First-principles data

When monoclinic Ge2Sc2SeTe4 (Cm) is calculated with GGA-PBE, the ΔHf is -0.8 eV/atom.

We ran GGA-PBE on Zn_Ga in a sheet of Al3Ga2InTe6 (1/6 substitution) (remark: doubtful) and found that its total magnetization of the cell is 0.500 μ_B and its maximum local spin moment is 0.046 μ_B.

We ran GGA-PBEsol on the (010) face of hexagonal MoTiSi2 (P-6m2) (film 7.3 angstroms in thickness) and found that its density of states N(E) averaged over approximately EF ± 0.2 eV is 0.803 states/eV per atom.

We ran HSE06@PBE on the (010) face of monoclinic Al2Ga2P3As (Cm) (film 9.8 angstroms in thickness) and found that its calculated bandgap energy is 1.6 eV.

When orthorhombic Pd2NiCoSi8 (Pmmm) is calculated with r²SCAN, the ΔHf is -0.3 eV/atom.

As measured, CuInO2 (R-3m) has a volume of 13.60 Å³/atom (diffraction). We ran r²SCAN on trigonal copper indium oxide (P3m1) and found that its mean atomic volume is 14 Å³ per atom.

When Cd substituting for In in hcp In (P63/mmc) (6.25% Cd) is calculated with r2SCAN+D4, the density of states N(E) averaged over approximately EF ± 0.4 eV is 0.415 states/eV per atom.

Experimentally, C (Fd-3m) has a = 3.56 Å (diamond, 298 K). When diamond (carbon) is calculated with DFT-LDA, the length of lattice vector a is 3.538 angstrom.

We ran optB88-vdW on H substituting for O in RbSO2F (P21/m) (25% H) and found that its calculated E_LUMO − E_HOMO is 0.000 eV.

When neutral V_Al (next to 8 Al, 3 Nb and 1 Ta) in monoclinic ordered Ta0.5Nb0.5Al3 (C2/m) (supercell of 24 atoms) is calculated with GGA-PBE, the density of states N(E) averaged over approximately EF ± 0.4 eV is 0.386 states/eV per atom.

We ran GGA-PBE on the (11-20) surface of CdZnTe2 (R3m) (9.0 Å film) and found that its VBM depth below vacuum is 5.3 eV.

Measurements on Bi (phase not stated) find a mean surface energy of 0.55 J/m² (523 K, approximate value). We ran GGA-PBE on the (10-11) face of α-bismuth (film 7.5 angstroms in thickness) and found that its E_surf is 0.2 J m⁻².

When the (10-10) face of hexagonal ordered Si0.5Ge0.5 (P63mc) (hydrogen-terminated film, 6.8 Å thick) is calculated with HSE06@PBE, the electron affinity is 3.2 eV.

When tetragonal TiLiO2 (I41/amd) is calculated with DFT-LDA (remark: doubtful: it includes the strain energy of another functional's geometry), the ΔHf is -3.1 eV/atom.

When the (010) face of orthorhombic FeCo (Cmmm) (film 11.9 angstroms in thickness) is calculated with DFT-LDA, the density of states N(E) averaged over approximately EF ± 0.2 eV is 1.150 states/eV per atom, the spin polarisation near the Fermi level is -56.71 % and the maximum local spin moment is 2.693 μ_B.

When monoclinic ordered Sn0.25Si0.75 (P21/m) is calculated with GGA-PBEsol, the density of states N(E) averaged over approximately EF ± 0.4 eV is 0.196 states/eV per atom.